{"compound": "MgHg3S3Se", "space_group": "R3m", "system": "neutral Mg-on-Hg antisite (next to 3 S and 1 Se), 32-atom cell, from the pure elements", "method": "HSE06", "remark": "doubtful: it includes the strain energy of another functional's geometry", "defect formation enthalpy ΔH_f [eV]": -2.47}
{"compound": "RuAl2", "space_group": "Fddd", "system": "Tl substituting for Al, 3.12% Tl", "method": "GW (G0W0@r2SCAN)", "remark": "doubtful", "theoretical largest energy gap near the Fermi level [eV]": 0.911, "theoretical occupied-unoccupied gap [eV]": 0.911, "measured": "undoped RuAl2 (Fddd): band gap 0.3 eV (polycrystal, 95% dense, Arrhenius fit of resistivity above 500 K)"}
{"compound": "orthorhombic Al3PAsSb", "space_group": "C2221", "system": "neutral Sb vacancy, 24-site supercell, all Δμ = 0 relative to the elemental phases", "method": "HSE06", "remark": "doubtful: it includes the strain energy of another functional's geometry", "defect formation enthalpy ΔH_f [eV]": 3.74}
{"compound": "trigonal ZnBi2O6", "space_group": "P-31m", "method": "HISS", "theoretical largest energy gap near the Fermi level [eV]": 1.890, "theoretical occupied-unoccupied gap [eV]": 1.890, "measured": "ZnBi2O6 (P42/mnm): band gap 1.8 eV (approximate, n-type conducting)"}
{"compound": "Y2FeNiGe4", "space_group": "Amm2", "system": "(010) surface, 8.2 Å film", "method": "PBEsol", "remark": "doubtful: the cells may differ in a second way, such as a distortion that only some of them made, so their differences needn't come from the stated change", "E_vac − E_F [eV]": 3.86}
{"compound": "monoclinic YAgW2O8", "space_group": "C2/m", "system": "neutral O vacancy (site 4 of 5), 24 atoms per supercell", "method": "r2SCAN", "mean outward NN displacement Δr around the defect [Å]": 0.191, "displacement d_max of the most displaced host atom [Å]": 0.283}
{"compound": "Ag12In6Sn", "space_group": "R-3", "system": "neutral Sn-on-Ag antisite (10-fold site), 38-atom cell, from the pure elements", "method": "r2SCAN", "defect formation enthalpy ΔH_f [eV]": 0.23}
{"compound": "trigonal RhTeBr", "space_group": "P3m1", "method": "evGW0@PBEsol", "theoretical lowest direct bandgap [eV]": 1.729}
{"compound": "rhombohedral barium bismuthate", "system": "Ta-on-Ba substitution, 1 of 8 replaced", "method": "rev-vdW-DF2", "remark": "doubtful: it includes the strain energy of another functional's geometry", "energy of substitution [eV]": -1.48}
{"compound": "tetragonal TbAu2Si2", "space_group": "I4/mmm", "method": "PBEsol", "net magnetization [μB/atom]": 1.16}
{"compound": "Ti6InSb2", "space_group": "P-62m", "method": "r2SCAN", "density of states within about 0.4 eV of the Fermi energy [states/eV per atom]": 0.708}
{"compound": "trigonal CoNi3Cu2", "space_group": "P3m1", "method": "BEEF-vdW", "density of states within about 0.2 eV of the Fermi energy [states/eV per atom]": 0.969, "spin polarization near E_F [%]": -63.85, "largest local magnetic moment (spin contribution) [μB]": 1.718}
{"compound": "Pt2Cu", "space_group": "P3m1", "system": "Ag substituting for Cu (next to 3 Cu and 9 Pt), 1 in 12", "method": "PBEsol", "density of states within about 0.4 eV of the Fermi energy [states/eV per atom]": 0.833}
{"compound": "rhombohedral Ba2Pd6GeAs", "space_group": "R-3m", "system": "neutral B at an interstitial site, 30 atoms per supercell", "method": "PBEsol", "displacement d_max of the most displaced host atom [Å]": 0.586}
{"compound": "cubic Nb6SeS", "space_group": "Pm-3", "method": "SevenNet-l3i5 (machine-learned potential)", "ΔE_mix vs. Pm-3n Nb3S and Pm-3n Nb3Se [meV/atom]": 3.608}
{"compound": "Ca2Ni12P7", "space_group": "P-6", "system": "Mg substituting for Ca (15-fold site), 1 in 4", "method": "r2SCAN", "cell parameter a [Å]": 8.999, "unit cell dimension c [Å]": 3.626, "average nearest-neighbor distance at the 15-coordinate dopant site [Å]": 2.890, "lattice volume change on a per-atom basis [%]": -0.880}
{"compound": "palladium (Pd)", "system": "substitutional Ti impurity, 1 of 27 replaced", "method": "optB88-vdW", "density of states within about 0.4 eV of the Fermi energy [states/eV per atom]": 1.509}
{"compound": "gamma-tellurium dioxide", "space_group": "P212121", "method": "HSE06", "theoretical largest energy gap near the Fermi level [eV]": 4.250, "theoretical occupied-unoccupied gap [eV]": 4.250, "measured": "TeO2 (amorphous): optical gap 3.37 eV"}
{"compound": "Fe2Ni5", "space_group": "R-3m", "system": "(11-20) surface, 3.7 Å film", "method": "MACE-MPA-0 (machine-learned potential)", "surface energy γ [J/m^2]": 2.26}
{"compound": "RuPtP", "system": "film with its surfaces parallel to the (110) planes, roughly 8 Å in thickness, outermost Pt sites occupied by Au", "method": "PBEsol", "avg. NN distance r_NN [Å]": 2.338, "thickness excluding van der Waals radii [Å]": 6.167, "distance from a substituent to the closest unsubstituted atom of the slab [Å]": 2.464}
{"compound": "monoclinic Sr2ZnO3(001)", "space_group": "C2/c", "system": "slab thickness = 17.7 Å", "method": "r2SCAN+D3(BJ)-ATM", "surface energy γ [J/m^2]": 1.24}
{"compound": "tetragonal HgZn4Te5", "space_group": "I-4m2", "system": "neutral Zn vacancy (site 1 of 2), 30 atoms per supercell", "method": "r2SCAN+D3(BJ)-ATM", "remark": "doubtful: the moment doesn't fit the electron count, so bands are partly filled on this k-mesh", "theoretical largest energy gap near the Fermi level [eV]": 1.135, "theoretical occupied-unoccupied gap [eV]": 0.000}
{"compound": "YLuO3", "space_group": "R-3", "method": "r2SCAN", "enthalpy of formation [eV/atom]": -3.83}
{"compound": "tetragonal TiRu4Ge3", "space_group": "I4/mmm", "method": "BEEF-vdW", "density of states within about 0.2 eV of the Fermi energy [states/eV per atom]": 0.140}